Simulation summary

According to GGA-PBEsol, AsSbSeTe₂ [Imm2, No. 44] has an average volume per atom of 26.6 A^3/atom.
At the MACE-MPA-0 (machine-learned potential) level, SnHf₃O₈ [Amm2, No. 38] shows an average volume per atom of 11.4 A^3/atom.
At the PET-OMat-S (machine-learned potential) level, 15R-silicon carbide [R3m, No. 160] (-0.5% biaxial strain in the (0001) plane) shows an average volume per atom of 10.4 A^3/atom. When unstrained SiC (P3m1) is measured, the volume is 10.34 Å³/atom (diffraction).
According to PET-OMAD-S (machine-learned potential), a nanosheet of tantalum diselenide (+1.2% biaxial strain in its plane) has a ΔE vs. the undeformed cell of 3.337 meV atom⁻¹ and an average in-plane stress (tensile positive) of 1.302 N/m.
At the r2SCAN+SOC level, B₄Ge [R3̄m, No. 166] shows an average DOS within approximately ±0.4 eV of the Fermi level of 0.045 states/eV per atom.
According to LAK, ordered MoSe₁.₂₅S₀.₇₅ [Cm, No. 8] (+1% uniaxial strain along [010]) (remark: doubtful) has a conduction-band effective mass of 0.84 m0.
At the PBE+D3(BJ) level, SnPbSr₂F₈ [P4mm, No. 99] shows a direction-averaged hole mass mh (harmonic mean) of 2.250 m0.
At the HSE06@PBE level, Cd3ZnSe4 [Cm] shows a calculated minimum vertical band gap of 1.582 eV.